Simulation summary

* Ta$_{4}$Co$_{7}$Cu (C2/m, no. 12): revPBE density of states N(E) averaged over approximately E$_{F}$ ± 0.4 eV 1.447 states/eV per atom
* LiSrLaTi$_{3}$O$_{9}$ (P3m1, no. 156): DFT (PBE) a 5.526 Å, cell parameter along the c axis 6.864 Å, mass density 4.767 g/cm³, nearest-neighbor distance averaged over all atoms 1.998 Å
* ordered Ru$_{2}$Ge$_{0.5}$Si$_{0.5}$ (P$\bar{6}$, no. 174): PET-OMat-S (machine-learned potential) E$_{form}$ -0.1 eV per atom
* CdCr$_{2}$S$_{4}$ thiospinel, spins ferromagnetic: vdW-DF-cx mean atomic volume 19 Å³/atom; vs experiment: CdCr2S4 (Fd-3m): volume 19.05 Å³/atom (diffraction)
* ordered Al$_{0.25}$Ga$_{0.75}$N (Pmm2, no. 25): HSE06@PBE calculated electronic band gap 2.6 eV; vs experiment: Al0.25Ga0.75N (alloy, P63mc): band gap 3.95 eV (film, 106 nm, 300 K, spectroscopic ellipsometry)
* ordered Mn$_{3}$In$_{0.5}$Ga$_{0.5}$C (Fm$\bar{3}$m, no. 225), spins ferromagnetic: DFT-LDA magnetic moment per atom 0.8 μ_B/atom
* ordered Mg$_{0.5}$Zn$_{0.5}$SiN$_{2}$ (Pc, no. 7): DFT (PBEsol) mean atomic volume 10 Å³/atom
* ZrTiO4 (P-4m2), at 5 GPa: rigid-ion Morse (force field) frequency of the lowest Γ-point optical mode (negative values denote imaginary frequencies) -169.9 cm⁻¹
* fluorite-type SnO$_{2}$ (Fm$\bar{3}$m, no. 225), on the lattice of ZrO2: DFT (PBE) nearest-neighbor distance averaged over all atoms 2.214 Å, mean distance d$_{avg}$ of the 8 nearest atoms from the Sn site 2.214 Å
* CuPt-ordered GaP$_{0.5}$As$_{0.5}$: vdW-DF-cx calculated electronic band gap 1.1 eV; vs experiment: GaP0.5As0.5 (alloy, F-43m): band gap 2.0 eV (300 K)
* HfZrS4 (R-3m), at 6 GPa: r2SCAN meta-GGA density of states N(E) averaged over approximately E$_{F}$ ± 0.2 eV 0.105 states/eV per atom
* ordered Sr$_{0.5}$Ca$_{0.5}$O (R$\bar{3}$m, no. 166): SevenNet-l3i5 (machine-learned potential) mean atomic volume 16 Å³/atom